{"compound": "LaAuGaAl2", "space_group": "Imm2, No. 44", "system": "(100) face, 4.3 Å film", "method": "SCAN+rVV10", "remark": "doubtful", "density of states within about 0.2 eV of the Fermi level [states/eV per atom]": 0.500}
{"compound": "InAu2Sb", "space_group": "P4/mmm, No. 123", "system": "(110) face, 11.2 Å film", "method": "HISS", "density of states within about 0.2 eV of the Fermi level [states/eV per atom]": 0.337}
{"compound": "Ag4Ta3NbO12", "space_group": "Im-3m, No. 229", "method": "r²SCAN+rVV10", "hole mass (harmonic mean over directions) [m_e]": 1.584}
{"compound": "Al3B2P4As", "space_group": "Cm", "system": "(010) surface, 5.3 Å film", "method": "PBEsol+D3(BJ)", "work function [eV]": 5.3}
{"compound": "chalcopyrite cadmium silicon arsenide", "system": "Fe-on-Si substitution, 25% Fe", "method": "r2SCAN", "lattice constant a [Å]": 5.894, "lattice constant c [Å]": 11.08, "mean distance from the doped site to its 4 nearest neighbours [Å]": 2.380, "change in volume per atom [%]": 0.480}
{"compound": "gadolinium zirconate (Gd2Zr2O7)", "space_group": "Fd-3m, No. 227", "system": "Cl-on-O substitution (next to 4 Gd), 1 in 28", "method": "PBEsol", "lattice constant a [Å]": 10.69, "mean distance from the doped site to its 4 nearest neighbours [Å]": 2.641, "change in volume per atom [%]": 5.297}
{"compound": "Au3In2Sb", "space_group": "Cmcm", "method": "PBEsol", "remark": "without LO-TO splitting", "highest zone-center phonon frequency [cm-1]": 178}
{"compound": "hexagonal LiO", "space_group": "P63/mmc", "system": "Pb substituting for Li (site 1 of 2), 1 in 36", "method": "r²SCAN+rVV10", "substitution energy [eV]": 5.9}
{"compound": "Ta2Rh2In", "space_group": "I4/mmm, No. 139", "method": "TM", "remark": "doubtful: it includes the strain energy of another functional's geometry", "formation energy [eV/atom]": -0.4}
{"compound": "ScNi2Sb", "space_group": "P63/mmc, No. 194", "system": "(10-10) face, 7.2 Å film", "method": "r2SCAN", "surface energy [J/m2]": 1.8}
{"compound": "InGa4P2Sb3", "space_group": "R3m, No. 160", "method": "MACE-MPA-0 (machine-learned potential)", "lowest optical phonon at the zone centre (negative if imaginary) [cm⁻¹]": 32.85}
{"compound": "NaBeP", "space_group": "P4/nmm, No. 129", "method": "HSE06", "volume [Å³/atom]": 16}
{"compound": "ZrIn3", "space_group": "I4/mmm", "system": "(100) surface, 10.6 Å film", "method": "LDA", "computed band gap [eV]": 0.0}
{"compound": "Hf4SSe3Te4", "space_group": "Pm", "system": "Sc substituting for Hf (site 3 of 4), 1 in 8", "method": "HSE06+D3(BJ)", "computed gap between filled and empty levels [eV]": 0.000}
{"compound": "Sr3CaAg4", "space_group": "P4/mmm, No. 123", "system": "Pb-on-Ag substitution, 1 in 16", "method": "HSE06", "density of states within about 0.4 eV of the Fermi level [states/eV per atom]": 0.564}
{"compound": "CaAg2", "space_group": "Imma, No. 74", "system": "Hf-on-Ca substitution, 1 in 8", "method": "r2SCAN", "lattice constant a [Å]": 4.654, "lattice constant b [Å]": 7.094, "lattice constant c [Å]": 8.131, "mean distance from the doped site to its 16 nearest neighbours [Å]": 3.356, "change in volume per atom [%]": -2.976}
{"compound": "Li4OsH6", "space_group": "R-3c, No. 167", "system": "neutral Os vacancy defect, 44-atom cell", "method": "PBEsol+SOC", "remark": "doubtful: the moment doesn't fit the electron count, so bands are partly filled on this k-mesh", "net spin moment of the cell [μB]": 1.422, "largest spin moment on one atom [μB]": 0.442, "largest orbital moment on one atom, in size [μB]": 0.496}
{"compound": "Ni4Zn", "system": "(110)-cut slab, about 12 Å thick ({210} on the underlying cubic axes)", "method": "r2SCAN", "density of states within about 0.2 eV of the Fermi level [states/eV per atom]": 0.961, "spin polarisation near the Fermi level [%]": -64.99, "largest spin moment on one atom [μB]": 0.697}
{"compound": "NbAu", "space_group": "Cmme, No. 67", "system": "(100) face, 5.4 Å film", "method": "r²SCAN+D3(BJ)", "density of states within about 0.2 eV of the Fermi level [states/eV per atom]": 0.697}
{"compound": "W6Mo", "space_group": "Fmmm, No. 69", "system": "(010) face, 8.9 Å film", "method": "r2SCAN", "surface energy [J/m2]": 3.5}
{"compound": "MoSi2-type Au2Al", "space_group": "I4/mmm, No. 139", "system": "Mg-on-Al substitution, 1 in 9", "method": "MACE-MPA-0 (machine-learned potential)", "substitution energy [eV]": -0.6}
{"compound": "NbMo3As6", "space_group": "Cm, No. 8", "system": "neutral As vacancy defect (site 4 of 6), 30-atom cell, from the pure elements", "method": "TM", "remark": "doubtful: it includes the strain energy of another functional's geometry", "formation energy [eV]": 3.4}
{"compound": "SrRu2O6", "space_group": "P-31m, No. 162", "system": "(11-20) face, 5.2 Å film", "observed": "bulk SrRu2O6 (P-31m): band gap 0.4 eV (single crystal, 10 K, Ru L3 RIXS)", "method": "HSE06", "computed smallest direct gap [eV]": 0.978}
{"compound": "Y6PAs5", "space_group": "C2/m, No. 12", "system": "neutral As vacancy defect (site 2 of 3), 36-atom cell, from the pure elements", "method": "LDA", "remark": "doubtful: it includes the strain energy of another functional's geometry", "formation energy [eV]": 3.6}
{"compound": "chalcopyrite zinc tin arsenide", "observed": "band gap 0.73 eV (chalcopyrite, at Γ)", "method": "HSE12s", "computed widest gap near the Fermi level [eV]": 0.785, "computed gap between filled and empty levels [eV]": 0.785}
{"compound": "Y2MnSe4", "space_group": "Fd-3m, No. 227", "method": "TASK", "computed widest gap near the Fermi level [eV]": 1.806, "computed gap between filled and empty levels [eV]": 1.806}
{"compound": "In5Al", "space_group": "Cmmm, No. 65", "system": "neutral Al vacancy defect, 36-atom cell, Al-rich", "method": "PBEsol", "formation energy [eV]": -0.2}
{"compound": "Y2V2O7", "space_group": "C2/m", "method": "HISS", "remark": "doubtful: the run may have ended in a false, metastable or unconverged electronic or spin state", "computed band gap [eV]": 1.3}
{"compound": "Hf2Ti2N", "space_group": "Cmmm", "method": "RPA@r²SCAN", "formation energy [eV/atom]": -0.7}
{"compound": "ThOHCl", "space_group": "R-3m", "system": "neutral Cl vacancy, 32-atom cell, from the pure elements", "method": "HSE06+D3(BJ)", "remark": "doubtful: it includes the strain energy of another functional's geometry", "formation energy [eV]": 4.7}
{"compound": "CuPtNi2Al4", "space_group": "C2/m, No. 12", "method": "r2SCAN", "volume [Å³/atom]": 13}
{"compound": "K2HOBr", "space_group": "P21/m, No. 11", "system": "(100) face, 19.0 Å film", "method": "HISS+SOC", "computed band gap [eV]": 5.4}